Calculated properties

According to r2SCAN+rVV10, the (31-1) surface of Ba2LaAg5Se6 [C2/m] has a specific surface energy of 0.56 J m-2.

According to the study of adsorption in HSE06 (starting from r2SCAN's structures), trigonal Rh2Pd13(0001) surface [P-3m1] (remark: on one of two sides that nearly tie) has an energy of adsorption of CO from the Heyd–Scuseria–Ernzerhof (HSE06) functional of -2.039 eV.

According to r2SCAN, orthorhombic Sr3Mg2In9(031) surface [Immm] has a specific surface energy of 0.66 J m-2.

At the r2SCAN+rVV10 level, tetragonal TiGeSb [P4/nmm] shows an E_f of -0.48 eV per atom.

Experimentally, MgVO3 (Cmmm) has a volume of 13.88 Å³/atom (diffraction). At the r2SCAN level, orthorhombic MgVO3 [Cmcm] shows a cell volume per atom of 13.9 Å³ per atom.

At the RPBE against the same mixture relaxed again level, Cu2HgSnSe2S2 [C2] (compare: mixture) shows a RPBE formation energy with respect to the mixture of competing phases of 9 meV per atom.

At the DD-r2SCANH with spin-orbit coupling level, AlGeSe3 [P-31m] shows a calculated bandgap of 2.47 eV.

At the r2SCAN+rVV10 level, tetragonal DyCr4Al8 [I4/mmm] (remark: 4f moments left out) shows a largest local moment of 2.86 μB, a magnetisation μ0M of 0.00 T, a Fermi-level spin polarization magnitude of 0.00 % and an energetic preference for ferromagnetism over the lowest-lying alternative ordering of -414 meV per magnetic atom.

At the r2SCAN level, TbTcAl [Imma] shows a cell volume per atom of 18.8 Å³ per atom.

According to r2SCAN+rVV10, Cu8Cd3Sn4MoTe8Se8 [Cm] (remark: the magnetic order is undecided) has a largest local moment of 0.90 μB, a magnetisation μ0M of 0.02 T, a Fermi-level spin polarization magnitude of 20 % and an energetic preference for ferromagnetism over the lowest-lying alternative ordering of -1 meV per magnetic atom.

According to r2SCAN+U, NiPt3O6 [Cmmm] has a magnetization M of 0.00 μB/atom.

According to PBEsol, tetragonal ZrNiGe2(103) surface [P4/nmm] (no spin) has a specific surface energy of 1.69 J m-2.

At the HSE06 level, LaMn3Rh4O12 [R-3] shows a calculated bandgap of 2.46 eV.

At the r2SCAN level, tetragonal AgZn2InS4 [I-42m] shows a density ρ of 4.56 g/cc, an energy relative to the most stable decomposition products of 18 meV per atom and an E_coh per atom of 3.25 eV per atom.

According to HSE06, monoclinic NaMgBO3 [C2/c] has an E_f of -2.49 eV per atom.

According to r2SCAN, orthorhombic Zr2Zn3Ga(110) surface [Fmmm] has a WF of 4.03 eV.